DFT results

Within PBEsol, hexagonal GaTiB (space group #187) (-0.5% biaxial strain in the (0001) plane) is found to have a lattice constant a of 3.503 angstrom, a c-axis lattice parameter of 3.348 angstrom, a volumetric mass density of 5.994 g cm⁻³, a mean nearest-neighbour distance of 2.223 angstrom, a smallest first-neighbour distance of titanium of 2.625 angstrom and a first-shell Ti bond distance (max.) of 2.625 angstrom.
monoclinic ordered Zr0.5Ti0.5Te2 (space group #10) was studied in r²SCAN+D3(BJ), where its lattice constant a equals 6.605 angstrom, its cell length b equals 3.887 angstrom, its c-axis lattice parameter equals 6.738 angstrom, its volumetric mass density equals 6.236 g cm⁻³, its mean nearest-neighbour distance equals 2.804 angstrom and its interaxial angle β in the conventional cell equals 90.01 °. In experiments on it, c = 6.55 Å (X-ray diffraction, on the paper's own axes).
tetragonal PbAlHf4 (space group #97) was studied in r2SCAN, where its lattice constant a equals 6.895 angstrom, its c-axis lattice parameter equals 5.434 angstrom, its volumetric mass density equals 12.19 g cm⁻³ and its mean nearest-neighbour distance equals 2.849 angstrom.
Within r2SCAN, tetragonal Al2GaIn3Sb6 (space group #115) is found to have a lattice constant a of 4.493 angstrom, a c-axis lattice parameter of 19.08 angstrom, a volumetric mass density of 5.169 g cm⁻³ and a mean nearest-neighbour distance of 2.722 angstrom.
Rh2Cu3 (space group I4/mmm) (at 8 GPa) was studied in r2SCAN, where its lattice constant a equals 2.631 angstrom, its c-axis lattice parameter equals 17.50 angstrom, its volumetric mass density equals 10.88 g cm⁻³, its mean nearest-neighbour distance equals 2.530 angstrom, its smallest first-neighbour distance of copper equals 2.459 angstrom and its first-shell Cu bond distance (max.) equals 2.631 angstrom.
cubic SrNaP (space group #216) was studied in r2SCAN, where its lattice constant a equals 7.035 angstrom, its volumetric mass density equals 2.701 g cm⁻³ and its mean nearest-neighbour distance equals 3.046 angstrom.
monoclinic CoAsO4 (space group #12) (at 2 GPa) was studied in r²SCAN+D3(BJ), where its lattice constant a equals 9.930 angstrom, its cell length b equals 2.817 angstrom, its c-axis lattice parameter equals 4.828 angstrom, its volumetric mass density equals 5.538 g cm⁻³, its mean nearest-neighbour distance equals 1.846 angstrom and its smallest first-neighbour distance of cobalt equals 1.890 angstrom.
hexagonal GaNiPt (space group #194) was studied in r2SCAN, where its lattice constant a equals 4.100 angstrom, its c-axis lattice parameter equals 5.416 angstrom, its volumetric mass density equals 13.62 g cm⁻³ and its mean nearest-neighbour distance equals 2.481 angstrom.
tetragonal AlBN2 (space group #115) (-1% biaxial strain in the (001) plane) was studied in r2SCAN, where its lattice constant a equals 2.769 angstrom, its c-axis lattice parameter equals 8.250 angstrom, its volumetric mass density equals 3.454 g cm⁻³, its mean nearest-neighbour distance equals 1.705 angstrom, its smallest first-neighbour distance of nitrogen equals 1.633 angstrom and its first-shell N bond distance (max.) equals 1.831 angstrom.
Within r2SCAN, MgAs2 (space group I4122) (at 1 GPa) is found to have a lattice constant a of 7.867 angstrom, a c-axis lattice parameter of 4.575 angstrom, a volumetric mass density of 4.086 g cm⁻³, a mean nearest-neighbour distance of 2.520 angstrom, a smallest first-neighbour distance of arsenic of 2.457 angstrom and a first-shell As bond distance (max.) of 2.645 angstrom.
Within r2SCAN, cubic GaTi3C (space group #221) is found to have a lattice constant a of 4.150 angstrom, a volumetric mass density of 5.234 g cm⁻³, a mean nearest-neighbour distance of 2.247 angstrom and a Ga–neighbour distance averaged over the 12 closest atoms of 2.935 angstrom.
Within r²SCAN+rVV10, monoclinic GeClBr (space group #12) (at 4 GPa) is found to have a lattice constant a of 11.33 angstrom, a cell length b of 3.784 angstrom, a c-axis lattice parameter of 6.944 angstrom, a volumetric mass density of 4.270 g cm⁻³, a mean nearest-neighbour distance of 2.508 angstrom and a smallest first-neighbour distance of bromine of 2.678 angstrom.
Within r2SCAN, trigonal ordered MgSe0.5Te0.5 (space group #156) (-1% biaxial strain in the (0001) plane) is found to have a lattice constant a of 4.347 angstrom, a c-axis lattice parameter of 7.196 angstrom, a volumetric mass density of 3.598 g cm⁻³, a mean nearest-neighbour distance of 2.623 angstrom, a smallest first-neighbour distance of tellurium of 2.734 angstrom and a first-shell Te bond distance (max.) of 2.797 angstrom.
hexagonal ZnCuAs (space group #186) (+0.8% biaxial strain in the (11-20) plane) was studied in r2SCAN, where its lattice constant a equals 4.163 angstrom, its c-axis lattice parameter equals 7.209 angstrom, its volumetric mass density equals 6.304 g cm⁻³, its mean nearest-neighbour distance equals 2.422 angstrom, its smallest first-neighbour distance of arsenic equals 2.412 angstrom and its first-shell As bond distance (max.) equals 2.696 angstrom.
orthorhombic TaBa2RbO5 (space group #71) (-0.8% biaxial strain in the (010) plane) was studied in r2SCAN, where its lattice constant a equals 4.027 angstrom, its cell length b equals 6.571 angstrom, its c-axis lattice parameter equals 11.98 angstrom, its volumetric mass density equals 6.505 g cm⁻³, its mean nearest-neighbour distance equals 2.270 angstrom and its smallest first-neighbour distance of barium equals 2.633 angstrom.
trigonal ordered AgGa0.5Al0.5O2 (space group #164) was studied in r2SCAN, where its lattice constant a equals 2.935 angstrom, its c-axis lattice parameter equals 12.35 angstrom, its volumetric mass density equals 6.787 g cm⁻³ and its mean nearest-neighbour distance equals 1.995 angstrom.